First-principles data

SbFeO3 (Pm) / HSEsol (remark: not the ground state) / computed bandgap 2.18 eV
MgGaInSe<sub>2</sub>Te<sub>2</sub> (C2) / HISS / computed bandgap 2.26 eV
ordered ZrS<sub>0.5</sub>Se<sub>0.5</sub>Te (P3m1), -0.8% uniaxial strain along [11-20] / DFT (LDA) / computed bandgap 0.00 eV
Zn3STeSe (Cc) / DFT-r2SCAN / computed bandgap 1.84 eV
SnPtS<sub>2</sub>Te<sub>2</sub> (P2/m), -2.4% uniaxial strain along [100] / r²SCAN+rVV10+SOC (remark: doubtful: the gap is so narrow that the bands may be crossed or inverted) / computed bandgap 0.06 eV
Cu<sub>2</sub>In<sub>2</sub>SO<sub>3</sub> (Cm) / GW (G0W0@HSE06) / computed bandgap 1.53 eV
CdGePBi (I2<sub>1</sub>2<sub>1</sub>2<sub>1</sub>) / BEEF-vdW / computed bandgap 0.00 eV
hydrogen fluoride (HF) (Cmc2<sub>1</sub>), at 1 GPa / HSE06+D3 / computed bandgap 10.49 eV
PtCoO2 (R-3m) / vdW-DF3-opt2 / computed bandgap 0.00 eV [measured: band gap 0 eV (delafossite 3R, metallic, no gap)]
lithium azide (LiN<sub>3</sub>) (C2/m) / MN12-SX / computed bandgap 5.11 eV
Ga<sub>2</sub>SeTe<sub>2</sub> (Cc), -1.5% biaxial strain in the (010) plane, other dimensions held / GW (G0W0@r²SCAN) / computed bandgap 2.10 eV [measured: unstrained Ga2SeTe2 (defect zincblende with ordered vacancy planes, F-43m): band gap 1.22 eV (optical transmission and reflectance)]
ordered Mg<sub>1.5</sub>Hg<sub>0.5</sub>MnTe<sub>3</sub> (P3m1) / DFT-r2SCAN (remark: not the ground state) / computed bandgap 0.83 eV
K<sub>4</sub>CdAsP (R3m) / DFT-PBEsol / computed bandgap 0.74 eV
Mg<sub>2</sub>GaPN<sub>4</sub> (Pmn2<sub>1</sub>), +1.6% biaxial strain in the (001) plane / DFT-PBEsol / computed bandgap 2.35 eV
Sr<sub>4</sub>SnTe<sub>5</sub> (I4/mmm) / DSH / computed bandgap 1.38 eV
niobium diphosphide (NbP<sub>2</sub>) (C2/m), -0.5% biaxial strain in the (001) plane / DFT-r2SCAN / computed bandgap 0.00 eV
LaZnPO (R-3m), -3% uniaxial strain along [11-20] / DFT-HSE06 / computed bandgap 1.84 eV [measured: unstrained LaZnPO (P4/nmm): band gap 1.5 eV (approximate)]
GeMoO4 (I41md) / DFT-r2SCAN / computed bandgap 0.00 eV
K2Au2Se3S (Amm2), on the lattice of Rb2Au2Se3S / DFT-HSE06 / computed bandgap 1.88 eV
AlZrSiN (P63mc), on the lattice of AlTiSiN / DFT-HSE06 / computed bandgap 0.00 eV
silicon diselenide (SiSe<sub>2</sub>) (Cc) / HSE06@PBE / computed bandgap 2.81 eV [measured: SiSe2 (phase not stated): band gap 2.4 eV]
HfNF (R-3m) / r²SCAN+rVV10+SOC / computed bandgap 2.82 eV
VMoC<sub>2</sub> (R3m), on the lattice of TiMoC2 / BLYP / computed bandgap 0.00 eV
NbAuAl<sub>2</sub> (P4/mmm), -1% biaxial strain in the (100) plane / r²SCAN+SOC / computed bandgap 0.00 eV